DFT results

Cu₂GaTe₃ (space group #44) by r²SCAN+rVV10 -> atomic volume 26.0 Å^3/atom
DyCd2 (space group P6/mmm) by r2SCAN -> atomic volume 24.0 Å^3/atom
CrGeTe₃ (space group #148) by rev-vdW-DF2 -> atomic volume 28.0 Å^3/atom; vs measured: volume = 27.36 Å³/atom (270 K, diffraction)
TlMoF₄ (space group #15) by r²SCAN+U -> atomic volume 16.5 Å^3/atom
Bi₆O₈Se (space group #148) by HSE06 -> atomic volume 20.3 Å^3/atom
LiTiVO₄ (space group #74) by r²SCAN+U -> atomic volume 10.5 Å^3/atom
AgAlTe₂ (space group #115) by r2SCAN -> atomic volume 30.7 Å^3/atom; vs measured: AgAlTe2 (I-42d): volume = 29.31 Å³/atom (diffraction)
Zr4SiC3 (space group P63/mmc) by r2SCAN -> atomic volume 14.7 Å^3/atom
Zr₄BN₃ (space group #166) by r²SCAN+rVV10 -> atomic volume 12.6 Å^3/atom
NdCuS₂ (space group #14) by HSE06 -> atomic volume 20.0 Å^3/atom; vs measured: volume = 19.83 Å³/atom (diffraction)
SmTaB₄ (space group #55) by r²SCAN+rVV10 -> atomic volume 11.2 Å^3/atom
(NH4)8Zr(TeBr6)3Br6 (space group Pm-3m) by HSE06+D3 -> atomic volume 17.3 Å^3/atom